{"formula": "Heusler ScNi2Sn", "sg": "Fm-3m", "xc": "PBEsol+DMFT", "largest lasting moment of a d shell in the paramagnet [μB]": 0.075, "largest instantaneous moment of a d shell [μB]": 0.965, "mass enhancement of the quasiparticles": 1.269}
{"formula": "tetragonal IrPtLaGe2", "sg": "No. 119", "xc": "BLYP", "remark": "doubtful: it relaxed to a cell whose proportions differ from the given one's by over 8%", "formation energy [eV per atom]": -0.70}
{"formula": "rhombohedral SnIn2SrO6", "sg": "No. 146", "xc": "PBEsol", "elastic constant C33 [GPa]": 187.3, "elastic constant C44 [GPa]": 50.96, "Poisson's ratio (Hill average)": 0.331, "longitudinal speed of sound in a polycrystal [km/s]": 5.700, "transverse speed of sound in a polycrystal [km/s]": 2.866, "elastic Debye temperature [K]": 401.2}
{"formula": "rhombohedral Cu2NiSr", "sg": "No. 160", "xc": "MGGAC", "density of states within about 0.2 eV of the Fermi level [states/eV per atom]": 0.450, "mean Fermi velocity [10⁵ m/s]": 5.498}
{"formula": "cubic Co4Ag3Si4", "sg": "No. 217", "xc": "WC", "density of states within about 0.4 eV of the Fermi level [states/eV per atom]": 0.590}
{"formula": "monoclinic Ti2WO6", "sg": "No. 5", "xc": "HSE06", "remark": "doubtful", "volume [Å³ per atom]": 20.7}
{"formula": "Ni4InSb", "sg": "C2/m", "xc": "r2SCAN+rVV10", "formation energy [eV per atom]": -0.01}
{"formula": "cubic PbIrNb", "sg": "No. 216", "xc": "PET-OMat-S (machine-learned potential)", "remark": "without LO-TO splitting", "highest zone-center phonon frequency [cm⁻¹]": 179}
{"formula": "monoclinic Sn2Ca4Te3Se3", "sg": "No. 12", "xc": "r2SCAN", "theoretical band gap [eV]": 1.60}
{"formula": "hexagonal Cd5Ba", "sg": "No. 191", "xc": "PET-OMat-S (machine-learned potential)", "shear modulus (Hill average) [GPa]": 10.62, "Young's modulus (Hill average) [GPa]": 28.82, "elastic constant C11 [GPa]": 48.44, "elastic constant C12 [GPa]": 30.14, "elastic constant C13 [GPa]": 28.22, "elastic constant C33 [GPa]": 36.93}
{"formula": "hexagonal CuMo2C", "sg": "No. 194", "case": "constrained to the Nb2CuC lattice", "xc": "HSE06", "density of states within about 0.2 eV of the Fermi level [states/eV per atom]": 0.430}
{"formula": "monoclinic Mg2Pt4Y3Ca", "sg": "No. 5", "xc": "PBEsol", "remark": "without LO-TO splitting", "highest zone-center phonon frequency [cm⁻¹]": 322}
{"formula": "hexagonal RbIBr2 (rubidium dibromoiodate)", "sg": "No. 194", "xc": "rev-vdW-DF2", "elastic constant C44 [GPa]": -0.84}
{"formula": "hexagonal IrBaTe", "sg": "No. 187", "xc": "N12", "density of states within about 0.2 eV of the Fermi level [states/eV per atom]": 0.864, "Drude plasma energy (mean over directions) [eV]": 3.947, "Drude plasma energy (in the basal plane) [eV]": 4.733, "Drude plasma energy (along c) [eV]": 1.391, "resistivity times mean free path, ρλ (mean over directions) [10⁻¹⁶ Ω m²]": 16.37, "resistivity times mean free path, ρλ (in the basal plane) [10⁻¹⁶ Ω m²]": 12.06}
{"formula": "trigonal Lu2SSeH2", "sg": "No. 164", "xc": "PBEsol", "bulk modulus [GPa]": 99}
{"formula": "monoclinic In2Tl3Cl2Br3", "sg": "No. 8", "case": "(001) in-plane biaxial strain of -2.4%", "xc": "RS-DDH", "theoretical smallest direct gap [eV]": 3.060}
{"formula": "orthorhombic SbTaO4", "sg": "No. 30", "xc": "r2SCAN", "mean electronic relative permittivity": 5.635, "long-wavelength refractive index (mean over directions)": 2.374, "expt.": "SbTaO4 (stibiotantalite, Pna21): refractive index = 2.4 (single crystal, at 589 nm, middle principal value)"}
{"formula": "tetragonal Co6MoTi", "sg": "No. 123", "xc": "PBEsol+SOC", "density of states within about 0.2 eV of the Fermi level [states/eV per atom]": 0.960}
{"formula": "rhombohedral BiInTe2", "sg": "No. 160", "xc": "LDA", "mean electron effective mass [electron masses]": 0.23}
{"formula": "tetragonal TiHf2SiO8", "sg": "No. 119", "xc": "r2SCAN", "density [g/cm³]": 6.824, "mean distance to the nearest neighbour [Å]": 1.778, "lattice constant a [Å]": 6.651, "lattice constant c [Å]": 6.172, "mean distance from Si to its 4 nearest neighbours [Å]": 1.635, "mean distance from Ti to its 4 nearest neighbours [Å]": 1.790}
{"formula": "yavapaiite-type SrGeP2O8", "sg": "No. 12", "case": "+1% [010] uniaxial strain, lateral dimensions fixed", "xc": "r2SCAN+D3(BJ)-ATM", "theoretical smallest direct gap [eV]": 5.322}
{"formula": "tetragonal MnMgGe", "sg": "No. 129", "xc": "rev-vdW-DF2", "density of states within about 0.4 eV of the Fermi level [states/eV per atom]": 0.575, "spin polarisation near the Fermi level [%]": -13.35, "largest spin moment on one atom [μB]": 2.086, "expt.": "ordered moment = 2.9 μB (powder, for Mn, 2 K, neutron diffraction)"}
{"formula": "tetragonal ordered Mg0.2Cd0.8S", "sg": "No. 119", "xc": "BEEF-vdW", "hole mass (harmonic mean over directions) [m_e]": 0.428, "shear modulus (Hill average) [GPa]": 16.68, "Young's modulus (Hill average) [GPa]": 45.14, "elastic constant C11 [GPa]": 79.40, "elastic constant C12 [GPa]": 29.72}
{"formula": "rhombohedral IrNi3Ta2", "sg": "No. 166", "xc": "vdW-DF-C09", "formation energy [eV per atom]": -0.36}